DFT results

Compound & Space group & System & Functional & Calculated E_gap [eV] & measured \\
\hline
La5Sn2Ge & Pbam & - & HSE06 hybrid DFT & 0.0 & - \\
TiV5 & Cmmm & (100) surface plane, thickness t = 8.6 Å & DFT (PBEsol) & 0.0 & - \\
YScFe2CGe2 & Cm & - & HSE03 & 0.0 & - \\
Ba2H5Rh & I4mm & - & DFT-LDA & 0.4 & - \\
BaIn5Ir2 & Immm & (100) surface plane, thickness t = 8.7 Å & HSE06 hybrid DFT & 0.0 & - \\
N4W3Zr3 & C2 & (100) surface plane, thickness t = 15.7 Å & HSE12s & 0.0 & - \\
Ag2Cd6SrZn2 & Amm2 & - & HSE06 hybrid DFT & 0.0 & - \\
CoNiSi2Ti2 & Pmc21 & (010) surface plane, thickness t = 6.9 Å & HISS & 0.0 & - \\
Cl6Cu2Mo & R3 & sheet, 1-layer-thick film & PBEsol+DMFT & 0.0 & - \\
GeSi2 & I41/amd & (110) surface, 9.6 Å film, hydrogen-capped & HSE06 hybrid DFT & 1.9 & - \\
F2I2O6Sn & P21 & sheet, 1-layer-thick film & HISS & 5.8 & bulk F2I2O6Sn (P21): band gap = 4.08 eV \\
CdHfO3 & R-3 & - & DSH & 5.5 & - \\
Co2GeRuSi2 & P4mm & (110) surface plane, thickness t = 6.1 Å & DFT (PBEsol) & 0.0 & - \\
BeZn3S4 & I-42m & (100) surface, 5.2 Å film & vdW-DF2 & 0.8 & - \\
strontium hexafluorogermanate & P312 & - & BLYP+D3(BJ) & 6.2 & - \\
Br6CsGeSc & P312 & (11-20) surface plane, thickness t = 3.5 Å & SG4 & 2.8 & - \\